Simulation summary

K₃Bi₂(PO₄)₃ [C2/c, #15] was studied in r2SCAN, where its formation energy per atom equals -2.26 eV/atom.
Within r2SCAN with independent particles and HSE06's gap, where absorption reaches 1 per μm, Nb2O5 [P2/m] (remark: by direct transitions alone, 0.98 eV above the indirect gap) is found to have a photon energy at which the absorption coefficient reaches 1 μm⁻¹ of 4.17 eV.
the niobium tungsten boride NbWB₂ [Amm2, #38] was studied in time-dependent LDA, where its main EELS peak energy (TDDFT) equals 25.0 eV.
Experiment gives CsSnIBr2 (alloy, Pm-3m) a band gap of 1.65 eV (optical absorption onset). Within HSE06, CsSnIBr₂ [P4/mbm, #127] is found to have a calculated smallest direct band-gap energy Eg,dir of 0.83 eV.
KICl₂ [Pnnm, #58] was studied in DD-RSH-CAM with spin-orbit coupling, where its calculated Eg equals 4.73 eV.
In the lab, In2Te3 (α, F-43m) shows an electron mass of 0.7 m_e (density-of-states) and a hole mass of 1.23 m_e (334 K, Hall effect). Within r2SCAN+rVV10, the indium telluride In₂Te₃ [Cc, #9] is found to have an electron density-of-states effective mass of 0.14 m0, an electron effective mass in the lightest direction of 0.14 m0, an electron effective mass in the heaviest direction of 0.16 m0, a CB to CB+1 separation ΔE at the CBM k-point of 0.16 eV, a hole density-of-states effective mass of 0.79 m0 and a lowest hole effective mass in any crystal direction of 0.20 m0.
the lithium niobium molybdenum oxide LiNbMoO₆ [Pc, #7] was studied in r2SCAN, where its V/N equals 11.4 A^3/atom.
the cesium thallium calcium chloride Cs₃Tl₄Ca₂Cl₁₁ [Imm2, #44] was studied in r2SCAN+rVV10, where its formation energy per atom equals -2.00 eV/atom.
Within r2SCAN, the thallium tantalum selenide TlTa₂Se₄ [P3̄m1, #164] is found to have a magnetic moment of 0.00 μB/atom.
Within HSE06, SmBi(AsO4)2 [I-4] (remark: 4f levels left out) is found to have a calculated smallest direct band-gap energy Eg,dir of 5.44 eV.
jadeite (NaAlSi2O6) [C2/c] was studied in HSE06, where its calculated smallest direct band-gap energy Eg,dir equals 7.43 eV.
the cesium mercury scandium selenide CsHgScSe₃ [Pnma, #62] was studied in r2SCAN+rVV10, where its V/N equals 29.8 A^3/atom.